crystal & symmetry & system & measured & theory & remark & result \\
\hline
α-SnO & P4/nmm & +1.6% biaxial strain in the (100) plane & unstrained SnO (P4/nmm): smallest direct gap = 2.27 eV & PBE+D3(BJ) & doubtful: the gap is so narrow that the bands may be crossed or inverted & calculated smallest direct gap 1.910 eV \\
AlP & No. 166 & - & AlP (zincblende, F-43m): electronic permittivity = 7.6 (300 K) & GGA-PBE & doubtful & mean electronic relative permittivity 11.58 \\
In3GaN3As & P3m1 & +4.5% shear strain between [0001] and [11-20] & - & PET-OMAD-S (machine-learned potential) & - & lowest optical phonon at the zone centre (negative if imaginary) 40.53 cm⁻¹ \\
LaGaO3 & No. 74 & uniaxial strain ε = +0.75% along [001] & - & PBE+D3 & doubtful & hole mass (harmonic mean over directions) 1.503 m_e \\
AlSc2N3 & Immm & - & - & DFT-LDA & - & volume 10.1 Å³ per atom \\
Co2GeSi & No. 4 & biaxial ε∥ = +2%, (001) plane & - & GGA-PBEsol & - & energy relative to the unstrained cell 9.382 meV/atom; mean in-plane stress, positive in tension 6.538 GPa \\
CrN & I4/mmm & - & CrN (orthorhombic antiferromagnetic, Pnma): ordered moment = 2.36 μB (for Cr, neutron diffraction) & HSE03 & - & largest spin moment on one atom 2.712 μB \\
HfMoN2 & No. 187 & - & - & GGA-PBE & - & lowest optical phonon at the zone centre (negative if imaginary) 144.5 cm⁻¹ \\
Zr3CN2 & No. 164 & biaxial ε∥ = +2%, (0001) plane & - & GGA-PBEsol & - & calculated band gap 0.00 eV \\
Mn2Cr2Ta2O9 & No. 15 & - & - & PBE+U & - & volume 12.3 Å³ per atom \\
Ti3SnS8 & - & sheet & - & r²SCAN & - & electron affinity 6.37 eV \\
AuCuSn8 & No. 21 & - & - & r²SCAN & - & calculated band gap 0.00 eV \\
VSnS4 & No. 164 & uniaxial strain ε = -2% along [1-100] & - & DFT-LDA & doubtful & density of states within about 0.2 eV of the Fermi level 0.300 states/eV per atom; spin polarisation near the Fermi level 68.88 % \\
SnGeO2 & - & sheet & - & PBE0@PBE & doubtful & ionization energy 6.16 eV \\
ScTe & No. 194 & uniaxial strain ε = +1.5% along [11-20] & - & r²SCAN & - & density of states within about 0.2 eV of the Fermi level 0.571 states/eV per atom; energy relative to the unstrained cell 1.034 meV/atom; uniaxial stress, positive in tension 0.927 GPa \\
Pb2TiSnO6 & No. 123 & - & - & CHGNet 0.3.0 (machine-learned potential) & - & volume 13.4 Å³ per atom \\
BaCaTi2O6 & No. 99 & biaxial ε∥ = -3%, (001) plane & - & GW (G0W0 from PBE) & - & calculated smallest direct gap 4.305 eV \\
HgAs2O6 & No. 162 & biaxial ε∥ = +1.5%, (0001) plane & - & PET-OMat-S (machine-learned potential) & - & lowest optical phonon at the zone centre (negative if imaginary) 93.22 cm⁻¹ \\
MgZn5O6 & No. 8 & - & - & GGA-PBE & - & formation energy -1.62 eV per atom \\
La2NiSiO6 & P4/mmm & - & - & optB88-vdW & not the ground state; doubtful: it includes the strain energy of another functional's geometry & formation energy -3.05 eV per atom \\
FeZnTe2 & P-4m2 & - & - & rev-vdW-DF2 & - & largest spin moment on one atom 2.694 μB \\
Ca2CrP2O9 & No. 11 & - & - & PBE+U & - & magnetic moment 0.14 μB per atom \\
MoTe2 & - & ultrathin sheet, isotropic in-plane strain of +1.2% & - & GGA-PBE & without LO-TO splitting & highest zone-center phonon 284 cm⁻¹ \\
hexagonal Na3Sb & P63/mmc & -0.75% biaxial strain in the (0001) plane & - & PET-OMAD-S (machine-learned potential) & - & lowest optical phonon at the zone centre (negative if imaginary) 46.52 cm⁻¹ \\